First-principles data

* monoclinic ZnCdAl4Se8 (space group C2): mBJ theoretical band-gap energy 3.2 eV
* monoclinic ordered Hf0.5Zr0.5S2 (space group P2/m): PBE+D3(BJ) hole conductivity effective mass (directional harmonic mean) 0.639 m₀
* NaCl-type MgTe, (001)-oriented surface, film 9.0 angstroms in thickness: PBE+D3 (remark: doubtful: it includes the strain energy of another functional's geometry) surface energy σ 0.5 J m-2
* CaC2-type YC2, neutral vacancy on the yttrium sublattice (V_Y), 24-atom simulation cell: DFT (LDA) density of states within about 0.4 eV of the Fermi energy 0.215 states/eV per atom
* Zr2SnGeO8 (space group Immm): DFT (LDA) E_form -2.9 eV/atom
* Sn2Si3C2Ge3 (space group P1), neutral Si vacancy (site 2 of 3), 30-atom cell, from the pure elements: DFT-r2SCAN (remark: doubtful: it includes the strain energy of another functional's geometry) defect formation energy 3.3 eV
* cubic Rb2SbBr6 (space group Fm-3m), neutral native bromine interstitial (Br_i), supercell size: 36 atoms, reference: pure elements: RPBE (remark: doubtful: it includes the strain energy of another functional's geometry) defect formation energy 1.2 eV
* MgCdGa4O8 (space group F-43m): DFT-PBEsol atomic volume 11 A^3/atom
* orthorhombic CoNiGeSi (space group Pmc21), (010)-oriented surface, film 17.3 angstroms in thickness: DFT-PBE work function φ 4.0 eV
* orthorhombic ordered Sn0.5Si0.5O2 (space group Cmmm), (010)-oriented surface, film 9.7 angstroms in thickness: DFT-PBEsol surface energy σ 1.3 J m-2
* rhombohedral K4ZnAs2 (space group R-3m): DFT-PBEsol atomic volume 35 A^3/atom [measured: volume = 36.67 Å³/atom (293 K, diffraction)]
* wurtzite ZnS (space group P63mc): DFT-PBEsol (remark: doubtful: it includes the strain energy of another functional's geometry) E_form -0.8 eV/atom [measured: ZnS (zinc blende, F-43m): formation enthalpy = -49.2 kcal/mol (298 K)]
* orthorhombic RuZnB4 (space group Pmm2): PET-OMat-S (machine-learned potential) incompressibility 203 GPa
* monoclinic Rb4Pd3Ni3S8 (space group C2), chromium replacing nickel (Cr_Ni) (site 3 of 3), 1 of 6 replaced: DFT-PBE substitution energy E_sub 0.0 eV
* trigonal InGaAl4P6 (space group P3m1): PET-OMat-S+D3(BJ) (machine-learned potential) incompressibility 82 GPa
* scheelite-type ZrSiO4, neutral antisite silicon on the zirconium sublattice (Si_Zr), supercell size: 24 atoms, reference: pure elements: DFT (LDA) (remark: doubtful: it includes the strain energy of another functional's geometry) defect formation energy 6.5 eV
* TaNbC (space group P3m1): DFT-r2SCAN lattice parameter a 3.123 Å, cell parameter along the c axis 4.963 Å
* trigonal NbMoS2Se2 (space group P3m1), neutral vacancy on the selenium sublattice (V_Se) (site 2 of 4), 36-atom simulation cell: r2SCAN+D3(BJ) density of states within about 0.4 eV of the Fermi energy 0.448 states/eV per atom
* TiS2 (space group P63/mmc): PBE+D3(BJ) (remark: doubtful) density of states within about 0.2 eV of the Fermi energy 0.290 states/eV per atom
* trigonal VNbN2 (space group P3m1), (11-20)-oriented surface, film 6.2 angstroms in thickness: DFT-PBE average nearest-neighbor distance 1.896 Å, slab thickness between the outermost nuclei 4.897 Å, minimum distance between any two atoms 1.793 Å
* orthorhombic KNaTe (space group Pnma), (001)-oriented surface, film 9.4 angstroms in thickness: PBE0@PBE electron affinity χ 1.2 eV
* monoclinic BiSb3SeTe5 (space group Cm): PET-MAD-S 1.6+D3(BJ) (machine-learned potential) frequency of the lowest Γ-point optical mode (negative values denote imaginary frequencies) 38.44 cm⁻¹
* monoclinic Sc2InN3 (space group C2/m): DFT-PBEsol theoretical E_g (direct) 1.413 eV
* orthorhombic AuCu2AsSe2S2 (space group Cmm2): LAK theoretical band-gap energy 0.0 eV